Calculated properties

Within PBEsol, AgCuCl2 (11-20) in #156 (3.9 Å thick layer) is found to have a valence band maximum below the vacuum level of 5.22 eV.

Within HSE03, ordered Mg0.25Zn0.75O (11-20) in #166 (4.6 Å thick layer) (remark: doubtful: the step to a band edge, which was taken from another method's bands, may not hold here) is found to have a conduction band minimum below the vacuum level of 4.55 eV.

Experimentally, CdO (Fm-3m) has a volume of 12.94 Å³/atom (diffraction). zinc-blende CdO was studied in SevenNet-0 (machine-learned potential), where its volume per atom equals 17.1 A^3/atom.

Within PW91, a (001) thin film of Co2Ni2Cu (~12 Å thick, indexed on the ordered crystal's axes) is found to have an electronic DOS in a window of about ±0.2 eV centered on the Fermi energy of 1.112 states/eV per atom, a spin polarisation of the electronic states near the Fermi level of -73.09 % and a maximum atom-resolved spin moment of 1.872 Bohr magnetons.

La4N2S3 in Pnnm was studied in PBE, where its computed minimum direct band gap equals 1.714 eV.

A neutral In-site vacancy (site 4 of 4) in In4AsPO10 in #1 (32-atom host supercell, chemical potentials taken from the elemental phases) was studied in PBEsol (remark: doubtful: it includes the strain energy of another functional's geometry), where its energy of formation equals 5.03 eV.

Within AM05, the (10-10) surface of PtTe2 in P-3m1 (10.5 Å film) is found to have a surface energy σ of 0.65 J/m².

Within PBE, Zn substituting for Li in LiAg3I4 in P-43m (1 in 4) (remark: doubtful: the moment doesn't fit the electron count, so bands are partly filled on this k-mesh) is found to have a net spin magnetisation per cell of 0.750 Bohr magnetons and a maximum atom-resolved spin moment of 0.493 Bohr magnetons.

Sr2NF (11-20) in #166 (7.6 Å thick layer) was studied in PBE0@PBE, where its valence band maximum below the vacuum level equals 3.47 eV.

KLi2PS4 (100) in #121 (13.0 Å thick layer) was studied in PBE, where its computed minimum direct band gap equals 2.478 eV.

Within optB88-vdW, neutral H at an interstitial site in Ge2SiN4 in #9 (28-atom host supercell, chemical potentials taken from the elemental phases) (remark: doubtful: it includes the strain energy of another functional's geometry) is found to have an energy of formation of 2.29 eV.

A neutral Pb-site vacancy in rock-salt PbSe in #225 (32-site supercell, μ_Pb at the Pb-rich limit) was studied in PET-OMat-S (machine-learned potential), where its energy of formation equals 1.94 eV.

As measured, Ag (Fm-3m) has a mean surface energy of 1.14 J/m². hexagonal close-packed Ag (10-10) (7.5 Å thick layer) was studied in PBEsol, where its surface energy σ equals 1.03 J/m².

Within PBE, N substituting for C (next to 1 Si and 3 Ti) in TiSi2C3 in #186 (with 16.7% nitrogen) (remark: doubtful: the moment doesn't fit the electron count, so bands are partly filled on this k-mesh) is found to have a net spin magnetisation per cell of 0.740 Bohr magnetons and a maximum atom-resolved spin moment of 0.469 Bohr magnetons.

A neutral Re-site vacancy (site 2 of 2) in MgZn2-type ZrRe2 (36-site supercell) was studied in PBE, where its electronic DOS in a window of about ±0.4 eV centered on the Fermi energy equals 0.936 states/eV per atom.

Al2NP in #31 was studied in SCAN (remark: doubtful), where its harmonic average of the effective mass of holes over crystal directions equals 0.413 mₑ.

A neutral Mo vacancy (site 3 of 3) in WMo3S2Se6 in Cm (24-atom cell, from the pure elements) was studied in r2SCAN+D3(BJ), where its energy of formation equals 5.35 eV.

Within PET-OMat-S+D3(BJ) (machine-learned potential), an ultrathin sheet of ordered In0.5Ga0.5Se in #160 (4-layer stack) is found to have a cleavage energy of 0.31 J/m².

Within PBEsol, the (010) surface of Ta2TiVC4 in C2/m (4.6 Å film) is found to have an electronic DOS in a window of about ±0.2 eV centered on the Fermi energy of 0.576 states/eV per atom.

Within PBE, Li3PSe2S2 in Fmm2 is found to have a harmonic average of the effective mass of holes over crystal directions of 1.234 mₑ.

Within WC, ScBi2FeO6 in R3 (remark: not the ground state) is found to have a computed largest energy gap near the Fermi level of 0.970 eV and a computed HOMO-LUMO gap of 0.970 eV.

Within rev-vdW-DF2, α-Pt2Si (101) (6.6 Å thick layer) is found to have a surface energy σ of 1.60 J/m².

Within PBE0, ordered Na2MgSe0.5S1.5 in #42 is found to have a computed VBM–CBM gap of 4.39 eV.

YScInN3 (11-20) in #156 (6.6 Å thick layer) was studied in PBEsol, where its surface energy σ equals 2.03 J/m².